Simulation summary

VNb2TaSi4 (space group #25) | GGA-PBE | enthalpy of formation: -0.3 eV atom⁻¹
titanium(III) borate (TiBO3) (space group #167), at the lattice parameters of LuBO3 | AM05 | theoretical band-gap energy: 0.0 eV
AuAg (space group #221) | r²SCAN (remark: doubtful: it includes the strain energy of another functional's geometry) | energy per atom referenced to the CuPt-type structure: 29.01 meV per atom
LaScF6 (space group #10) | PET-MAD-S 1.6 (machine-learned potential) | lowest q = 0 optical phonon frequency ν_opt (minus sign if imaginary): -185.3 cm^-1
PtAgCu2 (space group #166) | PET-OMat-S (machine-learned potential) | K0: 149 GPa
MgSn2O3 (space group #99) | LDA | enthalpy of formation: -1.7 eV atom⁻¹
ScZnAlO4 (space group #160), (0001) biaxial strain, ε∥ = +2%, ε⊥ = 0 | r²SCAN | theoretical band-gap energy: 3.7 eV
SnGeSiO6 (space group Cc) | SevenNet-0 (machine-learned potential) | arithmetic mean of the Voigt and Reuss shear moduli: 47.43 GPa | E_VRH: 119.1 GPa | Hill-averaged Poisson ratio: 0.256 | longitudinal wave speed cL in a polycrystal: 5.710 km s⁻¹ | transverse wave speed cT in a polycrystalline solid: 3.272 km s⁻¹ | Debye temperature from elastic constants: 458.6 K
HgZnSbI (space group #156) | PBE+D3(BJ) (remark: without LO-TO splitting) | ω_max(Γ): 208 cm^-1
cubic monostrontium ruthenate | LDA (remark: not the ground state; doubtful: it includes the strain energy of another functional's geometry) | relative energy E_rel (reference: C2/m structure): -0.56 meV per atom
Ga2AlAs3 (space group #8), -1% uniaxial strain parallel to [100] | PW91 | hole conductivity effective mass (directional harmonic mean): 0.099 m0
InAl2N3 (space group #119), at the lattice parameters of GaAl2N3 | GGA-PBE | theoretical band-gap energy: 2.3 eV
rock-salt copper monochloride | GGA-PBE | arithmetic mean of the Voigt and Reuss shear moduli: 4.41 GPa | E_VRH: 12.92 GPa | E − EWZ: 170.4 meV per atom | Hill-averaged Poisson ratio: 0.463 [observed: CuCl (F-43m): shear modulus 8.9 GPa, Young's modulus 24.8 GPa; CuCl (zincblende, F-43m): Poisson's ratio 0.396 (Hill average from single-crystal stiffnesses, ultrasonic pulse)]
PbCaSn2O6 (space group #123), pressurized to 8 GPa | GGA-PBE | theoretical band-gap energy: 1.8 eV
sinoite (disilicon dinitride oxide), -4.5% (001) biaxial strain | GGA-PBEsol | lattice constant a: 8.529 Å | b lattice parameter: 5.272 Å | lattice parameter c: 4.897 Å | density: 3.022 g cm⁻³ | ⟨dNN⟩: 1.659 Å | shortest O nearest-neighbour distance: 1.622 Å [observed: Si2N2O (Cmc21): a = 8.891, b = 5.478, c = 4.83 Å (diffraction, on the paper's own axes); unstrained Si2N2O (orthorhombic, Cmc21): density 2.81 g/cm³ (theoretical (full) density)]
Y2PCl3 (space group #123), +2% uniaxial strain parallel to [110] | GGA-PBEsol | average volume per atom: 26 Å³ per atom